ThPdSi [No. 186]
functional: r²SCAN
volume: 21.3 Å³/atom

Sr5Sn2N6 [No. 15]
functional: HSE
volume: 19.3 Å³/atom

HfZrC [No. 74]
functional: r²SCAN
volume: 16.9 Å³/atom

lithium indium tungstate [No. 15]
functional: r²SCAN
volume: 11.5 Å³/atom
measured: volume = 11.47 Å³/atom (293 K, diffraction)

Ba4H6O [No. 137]
functional: r²SCAN
volume: 22.6 Å³/atom

ZnMnGeO4 [No. 62]
functional: r²SCAN+U
volume: 11.8 Å³/atom

TbMgNi [No. 63]
functional: r²SCAN
volume: 21.1 Å³/atom

NaCuHfSe3 [Pnma]
functional: r²SCAN+rVV10
volume: 21.7 Å³/atom
measured: volume = 22.00 Å³/atom (diffraction)

CaTiSb2 [No. 166]
functional: r²SCAN+rVV10
volume: 26.0 Å³/atom

P4O7S [No. 2]
functional: r²SCAN
volume: 16.7 Å³/atom

TlSc24In7S48 [No. 146]
functional: r²SCANh
volume: 21.4 Å³/atom

Ti16Sn3WO40 [P1]
functional: r²SCAN
volume: 10.7 Å³/atom

Fe3Ir8 [No. 12]
functional: r²SCAN
volume: 13.7 Å³/atom

SrO3 [Aea2]
functional: r²SCAN
volume: 14.2 Å³/atom

Cu2HgSiSe2S2 [No. 5]
functional: r²SCAN
volume: 20.8 Å³/atom

AgZnGaSe3 [No. 122]
functional: HSE
volume: 24.4 Å³/atom

VSe5 [Cmcm]
functional: r²SCAN+D4
volume: 24.1 Å³/atom

bismuth triazide [No. 2]
functional: r²SCAN
volume: 14.2 Å³/atom

KZn4As2P [No. 123]
functional: r²SCAN
volume: 21.0 Å³/atom

sodium silicide [No. 15]
functional: r²SCAN+rVV10
volume: 23.2 Å³/atom
measured: volume = 24.23 Å³/atom (293 K, diffraction)

LiWO3 [No. 161]
functional: r²SCAN+rVV10
volume: 10.3 Å³/atom

Hf3InC [No. 221], non-spin-polarized
functional: r²SCAN
volume: 18.2 Å³/atom

Ba4GeAs4 [No. 218]
functional: r²SCAN+rVV10
volume: 33.4 Å³/atom
measured: volume = 33.56 Å³/atom (diffraction)

Tl3BSe3 [No. 11]
functional: r²SCANh
volume: 28.7 Å³/atom
measured: volume = 27.18 Å³/atom (diffraction)